{"formula": "Ta₃AlC (130) surface", "sg": "Cmcm", "xc": "r2SCAN", "H₂ adsorption energy ΔE_ads in the molecular state from r2SCAN [eV]": -0.68}
{"formula": "Y₂Ge₃", "sg": "P-1", "xc": "r2SCAN", "V/N [Å3/atom]": 21.6}
{"formula": "Sc₂Au₂Sn", "sg": "P4/mbm", "xc": "r2SCAN", "ΔEf [eV/atom]": -0.81}
{"formula": "TiNb₃O₆", "sg": "R-3", "xc": "HSE06", "calculated electronic band gap [eV]": 1.39}
{"formula": "Hf₂(CN₂)N₂", "sg": "P-3m1", "case": "carbon-on-nitrogen antisite defect (C(N))", "xc": "the study of a defect (r2SCAN, against HSE06's band edges, with one trapped carrier's self-interaction removed)", "defect formation energy E_f (EF at midgap, most favorable chemical potentials) [eV]": 2.13}
{"formula": "Zr3CuO", "sg": "Cmcm", "xc": "r2SCAN+rVV10", "elongation of the equilibrium crystal shape": 1.04, "flatness of the equilibrium crystal shape": 1.07, "largest {hkl} Wulff area fraction [%]": 23, "mean surface energy of the equilibrium morphology [J/m^2]": 2.022, "energy of formation of a 5 nm nanocrystal [eV/atom]": -1.045, "sphericity of the Wulff shape": 0.95}
{"formula": "MgZnGe", "sg": "P4/nmm", "xc": "r2SCAN", "net magnetization [Bohr magnetons per atom]": 0.00}
{"formula": "AlB2-type tantalum diboride", "sg": "P6/mmm", "case": "dilute-limit As incorporation", "xc": "r2SCAN", "ΔH_sol(As on B site) [eV]": 6.27, "solution energy of As on the B site at saturation [eV]": 6.41, "volume change per As atom substituting for B [Å^3]": 12.7}
{"formula": "C14 TbOs₂", "xc": "r2SCAN", "mass density [g/cc]": 16.68, "formation energy ΔEcp relative to the most competing phases [meV atom⁻¹]": -202, "electronic DOS g(EF) [per eV per atom]": 0.99}
{"formula": "Ag₁₃Ga₅ (100) surface", "sg": "Pm", "xc": "r2SCAN", "γ_surf [J/m^2]": 0.92}
{"formula": "Ac4Pt3Te", "sg": "P63/mmc", "case": "(10-13) surface", "xc": "r2SCAN", "γ_surf [J/m^2]": 0.87}
{"formula": "RbSmGeSe₄", "sg": "P2₁2₁2₁", "xc": "HSE06", "remark": "4f levels left out", "calculated minimum direct band gap [eV]": 2.54, "experiment": "band gap = 2.2 eV"}
{"formula": "Pd₄CdSi₂ (221) surface", "sg": "P4₂/mnm", "xc": "r2SCAN", "γ_surf [J/m^2]": 1.29}
{"formula": "V3W2O12", "sg": "Pbcn", "xc": "r2SCAN", "mass density [g/cc]": 4.39, "formation energy ΔEcp relative to the most competing phases [meV atom⁻¹]": 66, "cohesive energy per atom [eV/atom]": 6.19, "electronic DOS g(EF) [per eV per atom]": 0.18}
{"formula": "cubic K₂Sn₂O₃", "xc": "r2SCAN", "ΔEf [eV/atom]": -1.59}
{"formula": "Mo5C2", "sg": "C2/c", "case": "(001) surface", "xc": "PBEsol", "workfunction [eV]": 4.12}